Simulation summary

[r²SCAN+rVV10] MgAu2 (Cmcm): V/N = 17.1 Å³/atom
[DFT (r2SCAN)] tetragonal LaZr4N5 (I4/m, tetragonal): V/N = 13.2 Å³/atom
[DFT (r2SCAN)] orthorhombic Y3IrGa3 (Cmcm, orthorhombic): V/N = 21.3 Å³/atom
[r²SCAN+rVV10] tetragonal Sr3AlO4F (I4/mcm, tetragonal): V/N = 14.0 Å³/atom
[hybrid DFT (HSE06)] tetragonal Al2TeO6 (P42/mnm, tetragonal): V/N = 9.6 Å³/atom
[hybrid DFT (HSE06)] Li2Si2O5 (Pbcn): V/N = 11.1 Å³/atom [observed: volume 11.06 Å³/atom (diffraction)]
[DFT (r2SCAN)] monoclinic TiPN3 (C2/c, monoclinic): V/N = 9.8 Å³/atom
[DFT (r2SCAN)] orthorhombic SrPd5Ge2 (Immm, orthorhombic): V/N = 17.9 Å³/atom
[r²SCAN+rVV10] Ti2(PO4)2(SO4) (Pc): V/N = 12.4 Å³/atom
[DFT (r2SCAN)] cubic La2Bi2O7 (Fd-3m, cubic): V/N = 15.8 Å³/atom
[DFT (r2SCAN)] tetragonal Sc2Mg2Hf (I4/mmm, tetragonal): V/N = 23.1 Å³/atom
[DFT (r2SCAN)] Cu6SnGe (Pmm2): V/N = 13.2 Å³/atom
[r²SCAN+rVV10] Sc3SbTe2 (R-3m): V/N = 25.3 Å³/atom
[r²SCAN+rVV10] tetragonal Ga2GeTe (P-4m2, tetragonal): V/N = 26.1 Å³/atom
[DFT (r2SCAN)] orthorhombic Ca7Ga3N2 (Cmmm, orthorhombic): V/N = 23.1 Å³/atom
[r²SCAN+U] Gd2MoO6 (I41/acd): V/N = 13.4 Å³/atom